We ran PBEsol on Pb3S2Se (space group I4/mmm) (-1% biaxial strain in the (001) plane) and found that its mean atomic volume is 26.2 Å³ per atom.
When Cu2ZnSnSe4 (space group Ama2) is calculated with PET-OMat-S (machine-learned potential), the mean atomic volume is 24.0 Å³ per atom. As measured, Cu2ZnSnSe4 (I-42m) has a volume of 22.93 Å³/atom (diffraction).
When SnCdO2 (space group P4mm) (at 4 GPa) is calculated with rev-vdW-DF2, the mean atomic volume is 15.3 Å³ per atom.
We ran r2SCAN+D3(BJ) on NbOCl3 (space group P4_2/mnm) and found that its mean atomic volume is 22.6 Å³ per atom. Measurements on NbOCl3 (P42/mnm) find a volume of 23.40 Å³/atom (diffraction).
We ran MACE-MPA-0+D3(BJ) (machine-learned potential) on ZrGeSi2O8 (space group P1) and found that its mean atomic volume is 15.4 Å³ per atom.
When LiPbBr3 (space group Pm-3m) is calculated with r2SCAN, the mean atomic volume is 40.9 Å³ per atom.
When Sn4Ge3C (space group P-43m) is calculated with LDA, the mean atomic volume is 24.8 Å³ per atom.
We ran PBEsol on MnSi2 (space group I4/mcm) and found that its mean atomic volume is 12.2 Å³ per atom.
We ran PBE on ZnSiO3 (space group C2/m) (+1% uniaxial strain along [010]) and found that its mean atomic volume is 9.9 Å³ per atom. When unstrained ZnSiO3 (C2/c) is measured, the volume is 11.05 Å³/atom (diffraction).
When MgCdSSe (space group Pmm2) is calculated with PBE, the mean atomic volume is 26.4 Å³ per atom.
When RbIn2CrF10 (space group Pmma) is calculated with PBE+U, the mean atomic volume is 15.0 Å³ per atom.
We ran PBE on ScV2N2Br (space group P-6m2) and found that its mean atomic volume is 13.2 Å³ per atom.
When TiIn3O6 (space group R3) (+1.2% uniaxial strain along [11-20]) is calculated with SevenNet-l3i5 (machine-learned potential), the mean atomic volume is 12.8 Å³ per atom.
We ran PBE on HfSn3S8 (space group R-3m) (-1% uniaxial strain along [1-100]) and found that its mean atomic volume is 24.1 Å³ per atom.
We ran r2SCAN on ZrMo2HfSi4 (space group Pmm2) (at 4 GPa) and found that its mean atomic volume is 15.9 Å³ per atom.
When HfZrO4 (space group Pmmn) (at 1.5 GPa) is calculated with PBEsol, the mean atomic volume is 10.9 Å³ per atom.
When W2MoReS8 (space group P3m1) is calculated with rVV10, the mean atomic volume is 18.5 Å³ per atom.
We ran PBE on Sr2TiHfO6 (space group P4/mmm) and found that its mean atomic volume is 13.3 Å³ per atom.
We ran r2SCAN on Ti4RuNi3Si4 (space group Pm) and found that its mean atomic volume is 13.3 Å³ per atom.
When ScAl3O6 (space group Cm) (+1% biaxial strain in the (100) plane) is calculated with CHGNet 0.3.0+D3(BJ) (machine-learned potential), the mean atomic volume is 9.8 Å³ per atom.
When Ge3N2O3 (space group Cmc2_1) is calculated with r2SCAN, the mean atomic volume is 10.8 Å³ per atom.
We ran SevenNet-l3i5+D3(BJ) (machine-learned potential) on 6H-SiC (started as P63mc (form 2)) and found that its mean atomic volume is 10.3 Å³ per atom. Measurements on SiC (P63mc) find a volume of 10.36 Å³/atom (6-layer polytype, diffraction).
When Bi-II is calculated with PBE, the mean atomic volume is 34.0 Å³ per atom. In the lab, Bi (R-3m) shows a volume of 35.39 Å³/atom (diffraction).
When A15 V3Pb (space group Pm-3n) is calculated with PBE, the mean atomic volume is 15.9 Å³ per atom. Experimentally, it has a volume of 15.04 Å³/atom (diffraction).